We ran r2SCAN+rVV10 on the ordered GeSe0.5S0.5 (012) surface in Pmc21 and found that its surface formation energy is 0.37 J m⁻².

When Ni2AsO4F in Cc (temperature: 300) is calculated with Boltzmann equation in PET-OMat, on a structure that the potential relaxed and DFT didn't, the average lattice thermal conductivity at 300 K from the Boltzmann transport equation with a machine-learned potential is 3.74 W m⁻¹ K⁻¹, the MLIP-BTE average κ_lat at 300 K with no isotope scattering is 3.75 W m⁻¹ K⁻¹, the average phonon linewidth as a percentage of frequency at 300 K from a BTE calculation with a machine learning potential (MLP) is 2.19 %, the MLIP-BTE fraction of phonon thermal conductivity arising from intermode tunneling at 300 K is 14.13 %, the four-phonon scattering rate normalized to the total rate for heat-carrying phonons at 300 K (BTE with MLP force constants) is 5.2 % and the MFP below which phonons contribute 50% of κ_lat at 300 K (ML potential, BTE) is 33.2 nm.

We ran r2SCAN+rVV10 on Zn2InPS2 in Pca21 and found that its G-modulus is 33 GPa and its tensile modulus is 87 GPa.

We ran r2SCAN+rVV10 on the LiAsSe2 (21-34) surface in R-3m and found that its surface formation energy is 0.34 J m⁻².

When Ba6Sn2NBr in P21/c is calculated with HSEsol, the heat of formation is -0.97 eV atom⁻¹.

We ran PBEsol on Sc7O2N5 in C2/m and found that its K_0 is 208 GPa.

When ε-Lu2S3 is calculated with HSE06, the theoretical smallest direct gap is 3.85 eV and the theoretical E_g^SOC is 3.44 eV. As measured, it has a band gap of 3.18 eV (corundum).

When TiOBrF in Cmcm is calculated with G0W0 with the Bethe-Salpeter equation (from r2SCAN), the lowest direct exciton energy (G0W0+BSE) is 2.69 eV and the lowest singlet exciton binding energy based on G0W0 quasiparticle energies is 0.61 eV.

We ran r²SCAN on SnGe2O6 in P321 and found that its G-modulus is 126 GPa and its tensile modulus is 321 GPa.

We ran r2SCAN+rVV10 on SrO in P63/mmc and found that its heat of formation is -2.99 eV atom⁻¹. When SrO (NaCl type, Fm-3m) is measured, the formation enthalpy is -592 kJ/mol (298 K).

When NaAlBiSb3 in Pnma is calculated with r2SCAN+rVV10, the heat of formation is -0.21 eV atom⁻¹.

When the manganese rhodium oxide MnRh2O4 in Pnma is calculated with r2SCAN+U, the cell volume per atom is 10.4 A^3/atom.

When ScTaN2 in P63/mmc is calculated with r²SCAN, the heat of formation is -1.85 eV atom⁻¹.

When a (100) slab of iron ruthenium beryllium silicide Fe5RuBe4Si6 in I4/mmm (spin-restricted) is calculated with r²SCAN, the work function φ is 4.75 eV.

When the intermetallic Li2MgGa4 (0001) surface in P63/mmc is calculated with r²SCAN, the surface formation energy is 0.71 J m⁻².

We ran PBEsol on the niobium molybdenum silicide NbMoSi in Fmmm and found that its G-modulus is 111 GPa and its tensile modulus is 287 GPa.

When ScSbO3 in R-3 is calculated with HSE06, the theoretical smallest direct gap is 5.20 eV, the density ρ is 3.77 g/cm³ and the energy above the convex hull of competing phases is 22 meV per atom.

When the intermetallic MnFe2Co (210) surface in F-43m is calculated with r²SCAN, the work function φ is 4.09 eV.

We ran PBEsol, with HSE06's band energies on zinc-blende BSb (carriers: both) and found that its mobility of electrons along the most favourable axis, calculated with full matrix elements is 450 cm²/Vs, its weighted electron mobility μ(m*_DOS/m_e)^(3/2) is 870 cm²/Vs, its momentum relaxation time τ_m of electrons is 85 fs, its magnitude of the Seebeck coefficient at an electron concentration of 10¹⁸ cm⁻³ in that model is 470 μV/K, its acoustic-phonon resistivity share ρ_ac/ρ for electrons (nearest 5%) is 90 % and its conduction-band density-of-states mass from the HSE06 band structure is 1.55 m_e.

When the niobium phosphide NbP in I41md is calculated with r²SCAN, the heat of formation is -1.11 eV atom⁻¹.

When beta-Y2Si2O7 in C2/m (temperature: 300) is calculated with HSE06, the κ_L along c at 300 K (HSE06, phonon BTE) is 9.53 W m⁻¹ K⁻¹. As measured, it has a thermal conductivity of 6.3 W/(m K) (polycrystal, 295 K, steady-state thermoreflectance).

We ran r²SCAN on the silver cadmium aluminum sulfide AgCd2AlS4 in I-42m and found that its G-modulus is 19 GPa and its tensile modulus is 52 GPa.

When intermetallic BaZn5 in P6/mmm is calculated with r²SCAN, the density ρ is 6.52 g/cm³, the energy above the convex hull of competing phases is 80 meV per atom, the energy of cohesion is 1.74 eV atom⁻¹ and the electronic density of states at the Fermi level N(E_F) is 0.41 per eV per atom.

We ran HSE06 on InSb3O6 in I-42m and found that its theoretical bandgap is 3.13 eV.